Formula	Symmetry	System	Method	Remark	Result	lab value
Bi2Se2Te	-	sheet, -0.8% biaxial strain in its plane	DFT-LDA	-	energy relative to the unstrained cell 1.048 meV/atom; mean in-plane stress, positive in tension -0.672 N/m	-
Ti2W	Cmmm	in the unit cell of Hf2W	GGA-PBEsol	-	density of states within about 0.2 eV of the Fermi level 1.982 states/eV per atom	-
TiPd3Al2	P-3m1	-	GGA-PBE	-	theoretical band gap 0.00 eV	-
Li3NO4	Pnma	-	DFT-LDA	doubtful	hole mass (harmonic mean over directions) 4.517 m_e	-
BaCaOS	R3m	-	GGA-PBE	without LO-TO splitting	highest zone-center phonon frequency 313 cm-1	-
FeCoB2	P21/m	-	PET-OMat-S (machine-learned potential)	without LO-TO splitting	highest zone-center phonon frequency 728 cm-1	-
MgAg2	Immm	-	GGA-PBEsol	-	density 7.705 g/cm³; mean distance to the nearest neighbour 2.825 Å; lattice constant a 3.244 Å; lattice constant b 3.515 Å; lattice constant c 9.074 Å; shortest distance from Ag to another atom 2.825 Å	-
CdCu2O3	I-4m2	-	MACE-MPA-0 (machine-learned potential)	doubtful: it relaxed to a cell whose proportions differ from the given one's by over 8%	elastic constant C44 30.97 GPa	-
TaZrSe4	P2/m	-	r²SCAN+D3(BJ)	-	density of states within about 0.2 eV of the Fermi level 0.367 states/eV per atom	-
CdZn5S5Se	P3m1	-1.6% isotropic strain within the (10-10) plane	GGA-PBE	-	volume 21.3 Å³/atom	-
WSnTe4	P3m1	-	rev-vdW-DF2	-	formation energy 0.16 eV/atom	-
ordered Ga0.5Al0.5N	R3m	R3m ordered phase, 12% dissimilar pairs	SevenNet-0 (machine-learned potential)	-	volume 11.2 Å³/atom	-
Sr2ScNbO6	Pmm2	in the unit cell of Ba2ScNbO6	rSCAN	doubtful	hole mass (harmonic mean over directions) 1.548 m_e	-
TiNbB4	P6/mmm	-	WC	-	formation energy -0.99 eV/atom	-
cubic perovskite PbSnO3	-	-	GGA-PBE	-	volume 14.1 Å³/atom	PbSnO3 (Fd-3m): volume = 15.39 Å³/atom (diffraction)
PdN6H12O4	C2/m	+2.4% isotropic strain within the (001) plane	r²SCAN+rVV10	-	volume 8.8 Å³/atom	-
ordered Ga0.5Al0.5P	P-4m2	-0.5% isotropic strain within the (001) plane	GGA-PBE	-	lattice constant a 3.876 Å; lattice constant c 5.524 Å; density 3.174 g/cm³; mean distance to the nearest neighbour 2.378 Å; shortest distance from P to its first shell of neighbours 2.376 Å; longest distance from P to its first shell of neighbours 2.383 Å	-
RuNbO4	Cmmm	+0.8% isotropic strain within the (100) plane	PET-OMat-S (machine-learned potential)	-	volume 11.7 Å³/atom	-
HfNiSb	Pnma	-	GGA-PBE	-	largest spin moment on one atom 0.000 μB	-
SrTi2SnO6	P4/mmm	-	mBJ	doubtful	mean electron effective mass 0.80 m_e	-
KRbInAgCl6	F-43m	-	r²SCANh	-	theoretical band gap 2.27 eV	-
diamond (C)	-	+1.5% isotropic strain within the (001) plane	CHGNet 0.3.0+D3(BJ) (machine-learned potential)	-	lowest optical phonon at the zone centre (negative if imaginary) 1001 cm⁻¹	-
Ni	Fm-3m	spins alternating (111) planes	GGA-PBEsol	-	volume 10.3 Å³/atom	Ni (Fm-3m): volume = 10.94 Å³/atom (diffraction)
MgCuW2O8	P2	-	PET-OMat-S (machine-learned potential)	without LO-TO splitting	highest zone-center phonon frequency 836 cm-1	-